Computed values

Formula & Space group & Case & measured & Method & Remark & Result \\
\hline
Ga$_{2}$Se$_{2}$S & Cm & - & - & HSE06+D3(BJ) & - & theoretical minimum direct band gap 1.975 eV \\
BaCaCdAs2 & Cmc21 & - & - & r²SCAN & - & lowest optical-branch frequency at the BZ center (negative for an imaginary mode) 59.58 cm⁻¹; mean phonon thermal conductivity κ$_{ph}$ at a temperature of 300 K 1.927 W/(m·K); mean phonon thermal conductivity κ$_{ph}$ at 300 K, excluding phonon-isotope scattering 1.937 W/(m·K) \\
Pb$_{2}$O$_{3}$ (lead sesquioxide) & P2$_{1}$/c & +3% [100] uniaxial strain & unstrained Pb2O3 (P21/c): static permittivity 15 (powder, 300 K, dielectric measurement) & r²SCAN & - & static relative permittivity 28 \\
lithium barium telluride Li$_{2}$BaTe$_{2}$ & P$\bar{3}$m1 & - & - & GGA-PBEsol & - & average volume per atom 30 Å³/atom \\
Cd$_{3}$Zn$_{3}$S$_{2}$Se$_{4}$ & P3m1 & - & - & r2SCAN+D3(BJ)-ATM & without LO-TO splitting & highest Γ-point phonon frequency 325 cm⁻¹ \\
lanthanum cobalt silicide LaCoSi & I4$_{1}$md & in the LaPdSi lattice & - & MACE-MPA-0 (machine-learned potential) & - & lowest optical-branch frequency at the BZ center (negative for an imaginary mode) 51.08 cm⁻¹ \\
InGa2AlSb4 & I-4 & - & - & TASK & - & m$_{h}$* (harmonic average over directions) 0.126 mₑ \\
Cs2MgCdAs2 & P-4m2 & - & - & HSEsol & - & theoretical E$_{g}$ 1.2 eV \\